Compound	Symmetry	System	experiment	Theory	Remark	Result
SnIrTe	P2$_1$/c	-	-	DFT-HSE06	-	computed direct gap E$_g$^dir 0.87 eV
CsPt$_2$Te$_3$	Pmmn	(001)-oriented surface	-	r²SCAN+rVV10	-	surface energy 0.31 J m⁻²
theta-aluminum oxide	-	-	-	DFT-HSE06	-	magnetic moment 0.00 μ_B/atom
Cs10P2Te3	Cmmm	-	-	DFT-r2SCAN	-	magnetic moment 0.00 μ_B/atom
V$_4$ZnSi$_7$	C2/c	(20$\bar{1}$)-oriented surface	-	DFT-r2SCAN	-	surface energy 2.04 J m⁻²
Ba$_3$AgCdS$_3$F$_3$	P$\bar{4}$m2	-	-	DFT-r2SCAN	-	formation enthalpy -2.55 eV/atom
LiAl$_4$Sb$_4$I	Pmn2$_1$	-	-	r²SCAN+rVV10	-	magnetic moment 0.00 μ_B/atom
RbHf$_3$N$_4$	P$\bar{6}$m2	-	-	DFT-r2SCAN	-	bulk elastic modulus 164 GPa
Nb$_2$S$_3$	P6$_3$22	-	-	DFT-r2SCAN	-	computed band-gap energy 0.32 eV
YAl3I12	R3c	-	-	r²SCAN+rVV10	-	bulk elastic modulus 13 GPa
Li$_7$CuSi$_4$O$_{12}$	P1	-	-	DFT-r2SCAN	-	mass density 2.89 g/cm³; signed distance to the hull of all other phases (positive above) 32 meV per atom; cohesion energy 5.40 eV/atom
Ba$_2$RhPd	P$\bar{3}$m1	(10$\bar{1}$0)-oriented surface	-	DFT-r2SCAN	-	surface energy 0.53 J m⁻²
RbY21Ni14Si14Cl14	P-6	-	-	r²SCAN+rVV10	-	cell volume per atom 23.2 Å^3/atom
Ni2Pt	C2/c	-	-	DFT-r2SCAN	-	mass density 14.04 g/cm³; signed distance to the hull of all other phases (positive above) 16 meV per atom; cohesion energy 5.08 eV/atom; density of states at the Fermi level 1.14 per eV per atom
molybdenum(VI) oxide-II	-	-	-	the study of doping limits (r²SCAN+rVV10, against HSE06's band edges)	-	n-type pinning energy below the CBM -0.32 eV; lowest Fermi level attainable by p-type doping, referenced to the VBM 1.45 eV
MnSb2O6	P42/mnm	-	MnSb2O6 (trigonal chiral layered, P321): saturation moment per atom 0.5444 μB (powder, in a saturating field, 2.4 K, pulsed-field magnetisation)	DFT-r2SCAN	-	magnetic moment 0.00 μ_B/atom
CeGdSb$_2$	R$\bar{3}$m	-	-	DFT-r2SCAN	-	bulk elastic modulus 56 GPa
TiAl$_2$Ge	I4/mmm	-	-	DFT-r2SCAN	-	bulk elastic modulus 115 GPa
ZnMo$_2$O$_4$	C2/c	(100)-oriented surface, against: water	-	HSE06, as a correction to r²SCAN+U	-	ionisation energy calculated with HSE06 4.18 eV; electron affinity (EA) from the HSE06 hybrid functional 2.28 eV
rubidium bromide	Cmcm	-	RbBr (Fm-3m): band gap 7.2 eV	DFT-HSE06	-	computed band-gap energy 5.37 eV
CeCoSi	Pnma	-	-	DFT-r2SCAN	the magnetic order is undecided	magnetic moment 0.27 μ_B/atom
ScAsO$_3$	Pnma	-	-	DFT-r2SCAN	-	magnetic moment 0.00 μ_B/atom
Tl$_2$ZnO$_2$	C2/c	-	-	DFT-r2SCAN	-	cell volume per atom 20.2 Å^3/atom
tungsten mononitride	P6$_3$/mmc	-	WN (δ, WC-type, P-6m2): formation enthalpy -24.5 kJ/mol (298 K)	DFT-r2SCAN	-	formation enthalpy -0.25 eV/atom
RhAs	Pnma	-	-	DFT-r2SCAN	-	magnetic moment 0.00 μ_B/atom
Hf2Ti10Mo4N15	I4/mmm	-	-	DFT-r2SCAN	-	computed band-gap energy 0.00 eV
Sc4SiTe3	P2/c	-	-	DFT-r2SCAN	-	bulk elastic modulus 67 GPa
Sc$_4$InN$_5$	I4/m	(310)-oriented surface	-	DFT-r2SCAN	-	valence band maximum below the vacuum level 4.04 eV
TmAlO$_3$	Pnma	-	-	DFT-r2SCAN	4f levels left out	computed direct gap E$_g$^dir 6.92 eV
ZnAl$_2$P$_2$S	Cmc2$_1$	-	-	HSEsol	-	magnetic moment 0.00 μ_B/atom
KV2O5	P21/c	-	-	DFT-r2SCAN	-	shear elastic modulus 12 GPa; Young's modulus 33 GPa
ZnBe$_3$Te$_4$	R3m	-	-	r²SCAN+rVV10	-	formation enthalpy -0.46 eV/atom